HfZr2Fe9 [R-3m] was studied in PET-OMat-S (machine-learned potential), where its E_form equals -0.21 eV/atom.

trigonal Ca3ScTi2O9 [P-3m1] was studied in GGA-PBEsol, where its E_form equals -3.05 eV/atom.

ScGaO3 [P63cm] was studied in HSE, where its E_form equals -2.89 eV/atom.

Y5W2S12 [C2/m] was studied in DFT-LDA (remark: doubtful: it includes the strain energy of another functional's geometry), where its E_form equals -1.76 eV/atom.

tetragonal ScTa4Fe5 [P4/mmm] was studied in PET-OMat-S (machine-learned potential), where its E_form equals -0.19 eV/atom.

Within HSE06+D3(BJ), monoclinic TaMoS2Se2 [P2/m] (remark: doubtful: it includes the strain energy of another functional's geometry) is found to have an E_form of -0.97 eV/atom.

YGaO3 [R-3c] was studied in WC, where its E_form equals -2.75 eV/atom.

Within BEEF-vdW, tetragonal Ru3CoNiAl5 [P4mm] (remark: doubtful: it includes the strain energy of another functional's geometry) is found to have an E_form of -0.66 eV/atom.

Within r2SCAN+D3(BJ), Be2Si2PAs3 [C2] (remark: doubtful: it includes the strain energy of another functional's geometry) is found to have an E_form of -0.33 eV/atom.

Within MACE-MPA-0 (machine-learned potential), RuNi4Al5 [C2/m] is found to have an E_form of -0.67 eV/atom.

Within WC, L10 AuCu [P4/mmm] (remark: doubtful: it includes the strain energy of another functional's geometry) is found to have an E_form of -0.04 eV/atom. When it is measured, the formation enthalpy is -18 kJ/mol (at 320 K, by liquid tin solution calorimetry).

monoclinic Hf2SeSTe2 [C2/m] was studied in DFT-LDA (remark: doubtful: it includes the strain energy of another functional's geometry), where its E_form equals -1.14 eV/atom.

Within SevenNet-0 (machine-learned potential), triclinic Sc10CoNi [P-1] is found to have an E_form of -0.19 eV/atom.

Within DFT-LDA, monoclinic Hf3TaS2TeSe5 [Pm] (remark: doubtful: it includes the strain energy of another functional's geometry) is found to have an E_form of -1.19 eV/atom.

Within GGA-PBEsol, HfZrO [P3m1] is found to have an E_form of -1.86 eV/atom.

La4RuIr [Cmmm] was studied in WC (remark: doubtful: it includes the strain energy of another functional's geometry), where its E_form equals -0.35 eV/atom.

Within MS-B86bl, orthorhombic CaAg2Ga [Pnma] (remark: doubtful: it includes the strain energy of another functional's geometry) is found to have an E_form of -0.35 eV/atom.

Within PET-OMat-S (machine-learned potential), orthorhombic Zr2AuC [Cmcm] is found to have an E_form of -0.80 eV/atom.

Within r²SCAN, monoclinic Ca3Mg2Al7 [C2/m] (remark: doubtful: it includes the strain energy of another functional's geometry) is found to have an E_form of -0.25 eV/atom.

Within r²SCAN, tetragonal Rb2MgCl2I2 [I4/mmm] is found to have an E_form of -1.98 eV/atom.

PdNi2P [Cmcm] was studied in r²SCAN, where its E_form equals -0.49 eV/atom.

trigonal Zn4Ge4Te3Se [P3m1] was studied in DFT-LDA, where its E_form equals 0.05 eV/atom.

An isolated sheet of trigonal SnBiSe [P3m1] (1-layer-thick film) was studied in HSE (remark: doubtful: it includes the strain energy of another functional's geometry), where its E_form equals -0.16 eV/atom.

monoclinic CdIn2SnAs3P [Cm] was studied in GGA-PBEsol, where its E_form equals -0.14 eV/atom.